According to vdW-DF3-opt2, TiTe$_{3}$ (titanium tritelluride) [P2$_{1}$/m, #11] has a V/N of 27 A^3/atom.
At the r2SCAN+U level, Li$_{3}$Cr(PO$_{4}$)$_{2}$ [C2/m, #12] shows a V/N of 9 A^3/atom.
According to r²SCAN, Ag$_{2}$BeSnS$_{4}$ [I$\bar{4}$, #82] has a V/N of 21 A^3/atom.
According to r²SCAN, La$_{2}$HgThO$_{6}$ [R$\bar{3}$m, #166] has a V/N of 18 A^3/atom.
At the r²SCAN level, CaTeO4 [Pbcn] shows a V/N of 14 A^3/atom. Measurements on CaTeO4 (Pna21) find a volume of 16.87 Å³/atom (293 K, diffraction).
At the r2SCAN+rVV10 level, Hg3HfTe2Br6 [P-3m1] shows a V/N of 33 A^3/atom.
According to r²SCAN, Lu$_{2}$ZnGaGeAsO$_{2}$ [R3m, #160] has a V/N of 17 A^3/atom.
At the r²SCAN level, Pb$_{4}$Lu$_{2}$O$_{7}$ [I4, #79] (no spin) shows a V/N of 19 A^3/atom.
According to HSE, CaEuB$_{12}$O$_{8}$N$_{8}$ [C2, #5] has a V/N of 10 A^3/atom.
According to r²SCAN, Li$_{2}$LaY$_{2}$Ga [P4/mmm, #123] has a V/N of 26 A^3/atom.
At the r²SCAN level, ZrBeBC [P$\bar{3}$m1, #164] shows a V/N of 10 A^3/atom.
According to r2SCAN+rVV10, β-InSe [P63/mmc] has a V/N of 30 A^3/atom.